DFT results

| Crystal | Symmetry | measured | Method | Result |
|---|---|---|---|---|
| L21 Ru2HfSn | - | - | HSEsol | lattice constant a 6.338 Å |
| trigonal SbI3 | - | a = 7.48 Å (BiI3 type) | revPBE+D3 | lattice constant a 7.323 Å; lattice constant c 20.288 Å |
| Rb(H2SeO3)(HSeO3) | P212121 | a = 5.899, b = 6.243, c = 17.909 Å (diffraction, on the paper's own axes) | AM05 | lattice constant a 6.046 Å; lattice constant b 6.464 Å; lattice constant c 18.186 Å |
| Ge | - | a = 5.657 Å (single crystal, p-type, net acceptors 3e16 cm-3) | rev-vdW-DF2 | lattice constant a 5.726 Å |